Simulation summary

Experiment gives MgZnO2 (alloy, P63mc) a band gap of 4.5 eV (film).
Q: What does HSE06@PBE give for MgZnO2 (P3m1, no. 156)?
A: The computed smallest direct gap is 3.588 eV.

Task: estimate the r2SCAN result for rock-salt ZrN (Fm-3m).
Answer: near-Fermi-level density of states (DOS, window half-width ≈ 0.2 eV) 0.327 states/eV per atom and Fermi-surface average of vF 10.39 10⁵ m/s

Experimentally, unstrained LiAlSi (F-43m) has a volume of 17.38 Å³/atom (diffraction).
Task: estimate the PBEsol+D3(BJ) result for LiAlSi (F-43m) (+1% biaxial strain in the (110) plane).
Answer: V/N 17 A^3/atom

Task: estimate the r2SCAN result for NbTi3N4 (Cmmm).
Answer: V/N 10 A^3/atom

Q: What does PBEsol give for Al4P3Sb (R3m, no. 160) (with the lattice vectors of Al4P3As)?
A: The near-Fermi-level density of states (DOS, window half-width ≈ 0.2 eV) is 0.084 states/eV per atom.

Task: estimate the mBJ result for cubic CsCdCl3 (Pm-3m, no. 221) (remark: doubtful).
Answer: reciprocal of the direction-averaged inverse hole effective mass 0.784 m_0

Task: estimate the r2SCAN result for VAl3 (I4/mmm, no. 139) (with the lattice vectors of AgAl3).
Answer: Fermi-surface average of vF 2.237 10⁵ m/s

Q: What does r2SCAN give for blue gold (AuIn2)?
A: The electron-phonon interaction constant lambda is 0.406 and the electron mean free path at 300 K is 15.28 nm.